First-principles data

MACE-MPA-0 (machine-learned potential) predicts that CoNiPt6 in No. 139 has a volume of 14.6 Å^3/atom. When O3PbSn (Fd-3m) at ambient pressure is measured, the volume is 15.39 Å³/atom (diffraction). r2SCAN meta-GGA predicts that defect pyrochlore O3PbSn (at p = 4 GPa) has a volume of 14.6 Å^3/atom. Measurements on O2Si (P3221) at ambient pressure find a volume of 12.56 Å³/atom (diffraction). Vashishta (force field) gives O2Si in No. 40 (at p = 16 GPa) a volume of 10.4 Å^3/atom. MACE-MPA-0 (machine-learned potential) predicts that CsN2Sb in No. 227 has a volume of 22.6 Å^3/atom. PET-OMat-S (machine-learned potential) gives Au2BaP2 in No. 139 a volume of 21.8 Å^3/atom. Experimentally, B2Co3Zr (P6/mmm) has a volume of 10.39 Å³/atom (diffraction). OFR2 predicts that B2Co3Zr in No. 191 has a volume of 10.1 Å^3/atom. In the lab, InAs (F-43m) shows a volume of 27.79 Å³/atom (diffraction). mBEEF gives InAs in P-6m2 a volume of 21.8 Å^3/atom. rSCAN predicts that Ti2ZnGa in P4/mmm has a volume of 15.3 Å^3/atom. HSE06 hybrid DFT predicts that Ga2N5Sc3 in No. 12 has a volume of 10.7 Å^3/atom. In experiments on Ag3Sn (Pmmn), the volume is 18.49 Å³/atom (diffraction). DFT (PBEsol) gives Ag3Sn in No. 194 a volume of 18.0 Å^3/atom. DFT (PBEsol) gives InN3ScY in No. 44 a volume of 12.7 Å^3/atom. DFT (PBEsol) gives CdGa2La2Zn in No. 164 a volume of 23.5 Å^3/atom. rev-vdW-DF2 gives IrRhPt4Al8 in P2/m a volume of 15.3 Å^3/atom. MACE-MPA-0 (machine-learned potential) predicts that InO4Ru in No. 14 has a volume of 12.1 Å^3/atom. In experiments on UCoGa5 (P4/mmm), the volume is 17.21 Å³/atom (diffraction). r2SCAN+rVV10+SOC predicts that UCoGa5 in P4/mmm has a volume of 16.6 Å^3/atom. HSE06 hybrid DFT predicts that CaLa2O6Ti in No. 148 has a volume of 13.6 Å^3/atom.